Computed values

DFT-r2SCAN predicts that NbHf2AlO8 (I-4m2) (-2.4% (001) biaxial strain) has a median energy of optical excitations of 8.801 eV, an energy relative to the unstrained structure of 17.90 meV atom⁻¹ and a mean biaxial stress (tension positive) of -9.904 GPa.
MACE-MPA-0 (machine-learned potential) gives InHfLu (P4/nmm) an elastic tensor component C44 of 20.70 GPa, a Poisson's ratio νH in the Hill approximation of 0.327, a vL (polycrystal) of 3.485 km s⁻¹, a vt (polycrystal) of 1.767 km s⁻¹ and a Debye temperature (elastic) of 201.5 K.
rev-vdW-DF2 gives ZrHf2Se4Te2 (P-3m1) (+0.5% (0001) biaxial strain) an electronic DOS in a window of about ±0.2 eV centered on the Fermi energy of 0.207 states/eV per atom, an energy relative to the unstrained structure of 0.438 meV atom⁻¹ and a mean biaxial stress (tension positive) of 0.579 GPa.
DFT-r2SCAN predicts that Ni2Pd (P2/m) has a net spin moment of 0.65 μ_B/atom.
r²SCAN+D3(BJ) predicts that thiourea (CH4N2S) (Pnma) (at 8 GPa) has a calculated band gap of 3.14 eV.
DFT-PBEsol gives La2TaPt4Si3 (P-4m2) (on the lattice of Ca2TaPt4Si3) an elastic tensor component C33 of 250.3 GPa, an elastic tensor component C44 of 77.71 GPa, a Poisson's ratio νH in the Hill approximation of 0.392, a vL (polycrystal) of 4.493 km s⁻¹, a vt (polycrystal) of 1.893 km s⁻¹ and a Debye temperature (elastic) of 244.5 K.
DFT-PBEsol predicts that MnBeSeTe (P3m1) (on the lattice of ZnBeSeTe) has an electronic DOS in a window of about ±0.4 eV centered on the Fermi energy of 0.513 states/eV per atom, a spin polarisation in the vicinity of the Fermi level of -66.09 % and a maximum local spin moment of 4.196 μ_B.
DFT-r2SCAN predicts that CoCaSr2S6 (P21/c) has a calculated band gap of 0.28 eV.
DFT-r2SCAN predicts that TiPb4Ba2O8 (I4/mmm) has a photon energy at which the absorption coefficient reaches 10 μm⁻¹ of 2.572 eV, an optical reflectivity at a wavelength of 589 nm of 24.43 %, an optical constant n at 589 nm of 2.911, an extinction coefficient k at 589 nm of 0.336, an optical constant n at 193 nm of 1.818 and an extinction coefficient k at 193 nm of 1.413.
DFT-HSE06 predicts that Cd3Ir2Sc3 (P-62m) has an incompressibility of 105 GPa.
DD-RSH-CAM gives rhombohedral LaGaO3 (R-3c) a calculated direct band gap of 6.720 eV. When LaGaO3 (Pnma) is measured, the band gap is 4.4 eV.
DFT-r2SCAN predicts that Bi2Al2Ca (P63/mmc) (constrained to the CaIn2Bi2 lattice) has an incompressibility of 24 GPa.
HSE12s+SOC gives Al9PdAg5 (R3) (+3.6% (10-10) biaxial strain) an electronic DOS in a window of about ±0.4 eV centered on the Fermi energy of 0.264 states/eV per atom.
DFT-HSE06 gives InCu2Y2 (P4/mbm) an electronic DOS in a window of about ±0.2 eV centered on the Fermi energy of 0.656 states/eV per atom.
DFT (LDA) gives CsCN5O2 (Cc) (remark: doubtful: it includes the strain energy of another functional's geometry) a formation energy from the elements of -0.56 eV per atom.
DFT-HSE06 gives V2Bi3ScO9 (C2/m) a net spin moment of 0.13 μ_B/atom.